DFT results

[r2SCAN+rVV10] CuAgIn (space group Cc): average DOS within approximately ±0.4 eV of the Fermi level = 0.207 states/eV per atom
[PBEsol] monoclinic Ag2CdSiSSe3 (space group Cm): directionally averaged hole effective mass (harmonic mean) = 0.660 m0, GH = 16.04 GPa, Young's modulus (Voigt–Reuss–Hill average) = 44.11 GPa, polycrystalline Poisson's ratio ν (Hill average) = 0.375, longitudinal wave velocity of the polycrystalline aggregate = 3.851 km s⁻¹
[v2-sregTM] In5GaS8 (space group I-4): average DOS within approximately ±0.4 eV of the Fermi level = 0.258 states/eV per atom
[r2SCAN] FeCo4Pd (space group P2/m): average DOS within approximately ±0.2 eV of the Fermi level = 0.670 states/eV per atom, spin polarisation near the Fermi level = -61.05 %, largest local spin magnetic moment μ_spin = 3.103 Bohr magnetons
[HSE06] tetragonal Nb2Pd (space group I4/mcm) (remark: doubtful: it includes the strain energy of another functional's geometry): E_f = -0.1 eV atom⁻¹
[PBEsol] LaAuInGa2 (space group Imm2): intrinsic resistivity at 300 K = 25 μΩ cm
[PBEsol] rhombohedral KBrCl2 (space group R-3m) (remark: doubtful): directionally averaged hole effective mass (harmonic mean) = 2.284 m0
[HSE06] trigonal CsHgInBr6 (space group P312), in the CsHgInCl6 lattice: calculated electronic band gap = 3.7 eV
[WC] cubic Ba2CrTaO6 (space group Fm-3m) (remark: not the ground state; doubtful: it includes the strain energy of another functional's geometry): E_f = -2.8 eV atom⁻¹
[r2SCAN] monoclinic ordered K1.5Rb0.5CuSb (space group Pm): calculated electronic band gap = 1.3 eV
[N12] CoGe2N2S2 (space group C2/m), at 2 GPa: calculated electronic band gap = 0.0 eV
[MACE-MPA-0 (machine-learned potential)] triclinic La2YScO6 (space group P1): transverse acoustic velocity vT in polycrystalline form = 3.053 km s⁻¹, Debye temperature from elastic constants = 404.8 K
[PBEsol] rock-salt sodium fluoride (remark: without LO-TO splitting): top zone-centre optical mode = 243 cm^-1; vs observed: highest zone-centre phonon 250.5 cm⁻¹
[r2SCAN] tetragonal ordered BeSe0.5Te0.5 (space group P-4m2): ⟨ε∞⟩ = 6.285, direction-averaged n(0) = 2.507, Δn (ne − no) = -0.002
[LDA] YFeB2O6 (space group R-3) (remark: not the ground state): magnetization M = 0.5 μB/atom
[PBEsol] tetragonal Mg2CoAg (space group P4/mmm) (remark: without LO-TO splitting): top zone-centre optical mode = 307 cm^-1
[rVV10] monoclinic AuAsCO (space group P21/m): mean atomic volume = 22 Å^3/atom
[r2SCAN+SOC] BiFeO3 (space group Pm) (remark: not the ground state): magnetization M = 1.0 μB/atom; vs observed: BiFeO3 (perovskite): saturation moment per atom 0.01 μB (in a saturating field, 5 K, weak ferromagnetism of canted antiferromagnet, epitaxial film, SQUID magnetometry)
[HSE06] ZrCuGeSi (space group P4/nmm): compression modulus = 131 GPa
[PET-OMat-S (machine-learned potential)] tetragonal NiCo2Pd (space group P4mm): E_f = 0.0 eV atom⁻¹
[vdW-DF-cx] tetragonal CaCdSe2 (space group P4/mmm): average DOS within approximately ±0.2 eV of the Fermi level = 0.161 states/eV per atom, average band velocity magnitude at EF = 3.139 10⁵ m/s
[PBEsol] orthorhombic Sc2AgCu (space group Cmcm) (remark: without LO-TO splitting): top zone-centre optical mode = 240 cm^-1
[LDA] rhombohedral ordered Hg0.75Zn0.25Se0.5Te0.5 (space group R3m): mean atomic volume = 29 Å^3/atom
[LDA] monoclinic Sc3AsS2Se4 (space group Cm), +0.75% strain applied along the [010] axis: calculated electronic band gap = 0.8 eV
[r2SCANh] tetragonal Ag2TeI4 (space group I4/m): calculated lowest direct bandgap = 2.364 eV
[MN15-L] rhombohedral Cu3AsSe3S (space group R3m): average DOS within approximately ±0.2 eV of the Fermi level = 0.270 states/eV per atom
[r2SCAN+D4] trigonal SrAg2Se2 (space group P-3m1): lowest optical-branch frequency at the BZ center (negative for an imaginary mode) = 52.28 cm^-1
[PET-OMAD-S (machine-learned potential)] tetragonal BaLaCu2Ge2 (space group P4mm): GH = 21.99 GPa, Young's modulus (Voigt–Reuss–Hill average) = 55.72 GPa, C11 = 103.6 GPa, C12 = 17.11 GPa, C13 = 20.91 GPa, C33 = 50.80 GPa
[LDA] hexagonal BaNiGa (space group P-6m2): E_f = -0.2 eV atom⁻¹
[HSE06] triclinic Pt2In (space group P-1): average DOS within approximately ±0.4 eV of the Fermi level = 0.279 states/eV per atom
[rev-vdW-DF2] RbRhSe2 (space group R-3m): E_f = -0.7 eV atom⁻¹
[MACE-MPA-0 (machine-learned potential)] tetragonal CuPS3 (space group P42/mnm), pressure: 2 GPa: mean atomic volume = 20 Å^3/atom